Calculated properties

When Ni8PtFe3 (Pmmm) is calculated with EAM (force field), the volume is 11.2 Å3/atom.
When MoWN (I41md) (uniaxially strained by +2% along [110]) is calculated with DFT (PBE), the volume is 12.2 Å3/atom.
When HfZrO4 (I41/a) is calculated with PET-OMat-S (machine-learned potential), the volume is 11.4 Å3/atom.
We ran DFT (r2SCAN) on hcp Ag (P63/mmc) (-3.6% biaxial strain in the (0001) plane) and found that its volume is 16.6 Å3/atom. Experimentally, unstrained Ag (P63/mmc) has a volume of 17.81 Å³/atom (diffraction).
When LN-type zinc metatitanate is calculated with DFT (PBEsol), the volume is 10.2 Å3/atom.
We ran MACE-MPA-0 (machine-learned potential) on GeSiO4 (Cmmm) and found that its volume is 8.9 Å3/atom.
We ran DFT (PBE) on ordered Mg0.25Cd0.5Zn0.25Se (I-4) ((001) plane strained biaxially by +1.2%) and found that its volume is 27.6 Å3/atom.
When CsCl-type AlIr (uniaxially strained by -3% along [111]) is calculated with MACE-MPA-0 (machine-learned potential), the volume is 13.5 Å3/atom.